Simulation summary

An antimony atom occupying a tellurium lattice site in ordered Hf0.5Ti0.5Se1.5Te0.5 in P3m1, no. 156 (1/4 substitution) was studied in rev-vdW-DF2, where its D(E) averaged from about 0.4 eV below to about 0.4 eV above EF equals 0.423 states/eV per atom. A neutral nitrogen vacancy defect (6-fold site) in Ca3MnN3 in Cmcm, no. 63 (supercell size: 56 atoms, reference: pure elements) was studied in PBEsol (remark: doubtful), where its energy of formation equals 3.46 eV. A phosphorus atom occupying an oxygen lattice site (site 1 of 3) in a sheet of SnI2O6F2 (1/18 substitution) was studied in PBEsol, where its total magnetization of the cell equals 1 μB and its maximum local spin moment equals 0.535 μB. Within r²SCAN, an indium atom occupying an aluminum lattice site (next to 4 As) in ordered Ga0.25Al0.75P0.25As0.75 in Amm2, no. 38 (1/18 substitution) is found to have a substitution energy E_sub of 0.72 eV. The (101) surface of scheelite-type LuVO4 in I41/a (9.0 Å film) was studied in WC, where its conduction band minimum below the vacuum level equals 2.88 eV. Within PBEsol, a wolframite-type GaTaO4(001) slab (7.4 Å thick) is found to have a computed energy gap of 2.89 eV. As measured, bulk GaTaO4 (P2/c) has a band gap of 4.61 eV (powder, diffuse reflectance). The (100) surface of CaTl2I4 in C2/m (6.5 Å film) was studied in HSE06, where its computed energy gap equals 3.36 eV. Within SCAN, the (001) surface of α-cristobalite SiO2 in P41212 (8.8 Å film) is found to have a conduction band minimum below the vacuum level of 4.17 eV. Measurements on SiO2 (phase not stated) find an electron affinity of 0.9 eV. Within r²SCAN, a chromium atom occupying an iron lattice site in PdFeCl4 in I-4, no. 82 (1/4 substitution) is found to have a substitution energy E_sub of 0.09 eV. a Pt2Ni(100) slab in I4/mmm, no. 139 (6.8 Å thick) was studied in HSE06 (remark: doubtful: it includes the strain energy of another functional's geometry), where its specific surface energy equals 1.90 J m⁻². A phosphorus atom occupying a nitrogen lattice site (site 5 of 6) in Zn3Al2Zr3N8 in Cm, no. 8 (1/16 substitution) was studied in PBEsol, where its substitution energy E_sub equals 0.80 eV. Sc2TaCo3 in P4/mmm, no. 123 was studied in r²SCAN, where its bulk modulus B equals 133 GPa. Within GFN1-xTB (tight binding), Sn2Si5C in I-4, no. 82 is found to have an elastic modulus C44 of 48.91 GPa, a max. Γ phonon freq. (computed cell) of 590.8 cm-1, a νH of 0.328, a speed of sound (longitudinal, polycrystalline) of 6.173 km s⁻¹, a S-wave velocity of the polycrystalline material of 3.122 km s⁻¹ and a θD from the mean sound velocity of 382.3 K. YNiP2 in I-4m2, no. 119 was studied in MACE-MPA-0 (machine-learned potential), where its GH equals 68.94 GPa, its isotropic Young's modulus in the Voigt–Reuss–Hill (VRH) scheme equals 172.5 GPa, its elastic modulus C11 equals 222.4 GPa, its elastic modulus C12 equals 54.70 GPa, its elastic modulus C13 equals 78.24 GPa and its elastic modulus C33 equals 173.9 GPa. Within SOGGA, a Ga6P5As(10-10) slab in P31m, no. 157 (11.6 Å thick) is found to have an ionization potential (IP) of 5.25 eV. Zr2Sn in Pnma was studied in PBEsol, where its θD from the mean sound velocity equals 313.9 K. K2Na2PdPtAs4 in C2/m was studied in PBEsol, where its average volume per atom equals 24.0 Å3/atom. Within PET-OMAD-S (machine-learned potential), neutral antisite gallium on the magnesium sublattice in Mg4LaGa3 in P4/mmm, no. 123 (supercell size: 32 atoms, reference: pure elements) is found to have an energy of formation of -0.13 eV. GeTe2 in I-42d, no. 122 was studied in PBEsol, where its unit-cell parameter a equals 5.842 Å and its lattice parameter c equals 11.20 Å. Within r²SCAN, KUO3 in Pm-3m, no. 221 is found to have a computed width of the largest electronic gap close to EF of 1.527 eV and a computed ε(lowest unoccupied) − ε(highest occupied) of 1.243 eV. Within HSE06, Cu8Sn3 in C2/m, no. 12 is found to have a formation energy of 0.01 eV atom⁻¹. A cadmium atom occupying a silver lattice site (next to 8 Ag and 4 Au) in AuAg2 in Fddd, no. 70 (1/16 substitution) was studied in r²SCAN, where its substitution energy E_sub equals -0.32 eV. A neutral Si-on-Ge antisite (site 5 of 7) in Ge7Si in P21/m (64-atom cell) was studied in r²SCAN, where its average displacement of first-nearest-neighbor atoms away from the defect site equals -0.041 Å and its maximum displacement of a host atom from its unrelaxed position equals 0.043 Å. Within SOGGA, Zr5Mo in P4/mmm, no. 123 (remark: doubtful: it includes the strain energy of another functional's geometry) is found to have a formation energy of 0.05 eV atom⁻¹. Within r²SCAN, a (11-20)-oriented slab of V2IrC (film thickness ~7 Å, plane indexed on the ordered lattice, Co replacing the outermost Ir atoms) (remark: doubtful) is found to have a net spin moment of 0.02 μ_B/atom. rock-salt ScN in Fm-3m was studied in rMS-RPBEl, where its D(E) averaged from about 0.4 eV below to about 0.4 eV above EF equals 0.023 states/eV per atom. Within vdW-DF2, the (100) surface of LaCuNiGe2 in P4/nmm (8.4 Å film) is found to have a workfunction of 4.21 eV. Within r²SCAN, an arsenic atom occupying a selenium lattice site (site 1 of 3) in TaW3S2Se6 in P-6m2, no. 187 (1/18 substitution) is found to have a D(E) averaged from about 0.4 eV below to about 0.4 eV above EF of 0.183 states/eV per atom. A zinc atom occupying an aluminum lattice site (10-fold site) in LaMn4Al8 in C2/m, no. 12 (1/16 substitution) was studied in LDA (remark: not the ground state), where its D(E) averaged from about 0.4 eV below to about 0.4 eV above EF equals 0.658 states/eV per atom, its spin polarisation of the electronic states near the Fermi level equals -37.39 %, its total magnetization of the cell equals 20.51 μB and its maximum local spin moment equals 2.836 μB. A magnesium atom occupying a cobalt lattice site in Heusler NbCo2Al (6.25% Mg doping) was studied in PBEsol, where its D(E) averaged from about 0.4 eV below to about 0.4 eV above EF equals 0.550 states/eV per atom, its spin polarisation of the electronic states near the Fermi level equals -1.72 %, its total magnetization of the cell equals 14.73 μB and its maximum local spin moment equals 1.081 μB. Ga2AlBAs4 in P-42m was studied in HSE06, where its computed width of the largest electronic gap close to EF equals 1.177 eV and its computed ε(lowest unoccupied) − ε(highest occupied) equals 1.177 eV. A phosphorus atom occupying a tellurium lattice site (next to 3 Hg and 1 Mg) in MgHg2STe2 in Cm, no. 8 (1/12 substitution) was studied in PBEsol, where its substitution energy E_sub equals 1.17 eV.